| formula | symmetry | system | lab value | functional | remark | computed smallest direct gap [eV] |
|---|---|---|---|---|---|---|
| In2Sc3Al3N8 | Pm | - | - | DFT (LDA) | - | 1.695 |
| orthorhombic SnHfO4 | No. 65 | +1% uniaxial strain along [001] | - | GW (G₀W₀@PBE) | - | 3.663 |
| monoclinic Ga3InO6 | No. 8 | - | In0.5Ga1.5O3 (alloy, monoclinic beta-Ga2O3 type (dominant), C2/m): band gap 4.55 eV (film) | HSEsol | - | 2.906 |
| triclinic Ti3ZrO8 | No. 1 | - | - | MS2 | - | 2.948 |
| orthorhombic SnGeSe2 | No. 31 | -2.25% biaxial strain in the (010) plane, other dimensions held | - | DFT-HSE06 | - | 1.032 |
| rhombohedral ZnPbSeTe | No. 160 | - | - | DFT-HSE06 | - | 1.928 |
| CsAg2I3 | Cmcm | - | - | HSE06@PBE | - | 3.325 |
| tetragonal GaLiO2 | No. 123 | -0.8% uniaxial strain along [001] | unstrained GaLiO2 (orthorhombic, Pna21): band gap 5.6 eV | LAK | - | 2.142 |
| brookite TiO2 | Pbca | - | band gap 3.2 eV (brookite) | DFT-HSE06 | - | 3.880 |
| orthorhombic Zn3MgO4 | No. 38 | - | Zn3MgO4 (alloy, P63mc): band gap 3.83 eV (film, optical absorption) | GW (G₀W₀@PBEsol) | - | 2.514 |
| tetragonal PbMgO2 | No. 129 | -1.6% uniaxial strain along [001] | - | HSE06@PBE | - | 2.837 |
| orthorhombic SiS2 | - | +2.4% biaxial strain in the (001) plane, other dimensions held | - | r²SCAN+D4 | - | 3.585 |
| Hg2ClI | I4mm | - | - | HSE06@PBE | - | 3.333 |
| tetragonal TiZrBa2O6 | No. 123 | -2% uniaxial strain along [110] | - | DFT-PBEsol | - | 2.342 |
| hexagonal InB5N6 | No. 189 | - | - | vdW-DF-C09 | - | 3.232 |
| MgGeO2 | P4mm | at 3 GPa | - | HSE06@PBE | - | 2.453 |
| Al2PSb | R3m | -2.4% biaxial strain in the (11-20) plane, other dimensions held | - | r²SCAN+D3(BJ) | - | 0.830 |
| In6P5As | Pm | - | - | DFT-PBEsol | - | 0.362 |
| cubic FeVSb | No. 216 | - | - | DFT-PBEsol | - | 0.976 |
| triclinic SiO2 | No. 1 | -3.6% biaxial strain in the (001) plane | unstrained SiO2 (P42/mnm): optical gap 8.75 eV (single crystal, 290 K, optical absorption threshold) | PBE0@PBE | - | 8.370 |
| tetragonal InBN2 | No. 115 | - | - | HSE06@PBE | - | 1.799 |
| Mg4I5Br3 | - | sheet, +3% biaxial strain in its plane | - | DFT-PBEsol | - | 3.752 |
| KO4Cl | I41/a | - | KO4Cl (Pnma): band gap 6.0 eV (approximate value) | HSE06@PBE | - | 7.679 |
| cubic AgBr | No. 225 | on the lattice of AgCl | unstrained AgBr (phase not stated): smallest direct gap 4.44 eV (4.2 K, exciton peak plus binding energy, optical absorption) | GW (G₀W₀@PBE) | - | 4.134 |
| MgCd2S2Se | P3m1 | - | - | GW (G₀W₀@PBE) | - | 1.946 |
| rhombohedral ZnGaInO4 | No. 160 | +2% biaxial strain in the (0001) plane | unstrained ZnGaInO4 (R-3m): band gap 3.5 eV (single crystal) | MS2 | - | 1.265 |
| trigonal AlGa2Sb3 | No. 156 | - | - | DFT-PBE | - | 0.315 |
| trigonal GaCaLiAs2 | No. 156 | -1.2% biaxial strain in the (0001) plane | - | r²SCAN0 | - | 1.294 |
| rhombohedral ZnHgSSe | No. 160 | +2% biaxial strain in the (0001) plane | - | AM05 | doubtful: the gap is so narrow that the bands may be crossed or inverted | 0.099 |
| tetragonal TaInBa2O6 | No. 123 | - | - | PBE0+D3(BJ)-ATM | - | 4.130 |
| orthorhombic Cu2LiNaO2 | No. 71 | - | - | HSEsol | - | 2.927 |
| TiS2 | - | nanosheet, on the lattice of TiSe2 | - | DFT-r2SCAN | - | 0.795 |